Computed values

Formula  Symmetry  System  Theory  Remark  Result  lab value
RhB  P63/mmc  -  PET-OMat-S (machine-learned potential)  without LO-TO splitting  maximum zone-center phonon frequency (no LO-TO splitting) 502 cm-1  -
Nb2CoRh5  I4/mmm  -  DFT (PBEsol)  -  enthalpy of formation -0.5 eV atom⁻¹  -
GaAl2P3  Imm2  (001) biaxial strain, ε = +2%  HSE06 hybrid DFT  -  calculated E_gap 2.1 eV  -
TiVAl6  P4/mmm  -  PET-MAD-S 1.6 (machine-learned potential)  -  enthalpy of formation -0.4 eV atom⁻¹  -
Mo4ZrN4  I4/m  -  WC  -  electronic DOS in a window of about ±0.2 eV centered on the Fermi energy 0.474 states/eV per atom  -
GaAl5N4P2  P3m1  -  PET-MAD-S 1.6 (machine-learned potential)  -  lowest zone-center optical phonon frequency (negative if imaginary) 71.67 cm-1  -
SrZn5  F-43m  -  r2SCAN meta-GGA  -  average volume per atom 19 Å3/atom  SrZn5 (Pnma): volume = 19.59 Å³/atom (diffraction)
Zn2HgSe2Te  Cm  +0.75% shear strain between [100] and [010]  DFT (PBEsol)  -  lowest zone-center optical phonon frequency (negative if imaginary) 21.26 cm-1  -
Ca2ZnAuN  P4/mmm  -  r2SCAN meta-GGA  -  average volume per atom 19 Å3/atom  -
NaAlH2  Cmcm  -  WC  -  average volume per atom 15 Å3/atom  -
CaZn4Se4Te  Imm2  -  WC  -  electron band mass 0.12 m₀  -
strontium indate  Cmcm  -  r2SCAN+D3(BJ)-ATM  -  calculated E_gap 2.2 eV  SrIn2O4 (Pnma): optical gap = 3.8 eV (from a Tauc plot, at an unstated temperature, by diffuse reflectance, on a powder)